Calculated properties

We ran r²SCAN on Ti₄N₅ [No. 12] and found that its calculated band gap is 0.0 eV.
We ran GGA-PBEsol on Fe₂Si [No. 164] (+0.5% biaxial strain in the (0001) plane) and found that its out-of-plane strain normal to (0001) is -0.303 %.
We ran optPBE-vdW on sigma-phase Ta₂Al and found that its D(E) averaged from about 0.4 eV below to about 0.4 eV above E_F is 0.640 states/eV per atom.
We ran LAK on AlN [F-43m] (at 3 GPa) and found that its average volume per atom is 10 Å3/atom. As measured, AlN (P63mc) at ambient pressure has a volume of 10.43 Å³/atom (diffraction).
We ran GGA-PBEsol on ZrWCrC [No. 187] and found that its average volume per atom is 13 Å3/atom.
When Zr₅C₄ [No. 166] is calculated with GAM, the D(E) averaged from about 0.2 eV below to about 0.2 eV above E_F is 0.443 states/eV per atom.
We ran GGA-PBEsol on Cu₃In [No. 225] and found that its D(E) averaged from about 0.2 eV below to about 0.2 eV above E_F is 0.268 states/eV per atom and its mean Fermi velocity ⟨v_F⟩ is 12.36 10⁵ m/s.
We ran HSE on Mo₇Co₆ [No. 166] (+4.5% uniaxial strain along [1-100]) and found that its D(E) averaged from about 0.4 eV below to about 0.4 eV above E_F is 0.565 states/eV per atom, its strain energy per atom is 21.86 meV atom⁻¹ and its uniaxial stress (tension positive) is 13.39 GPa.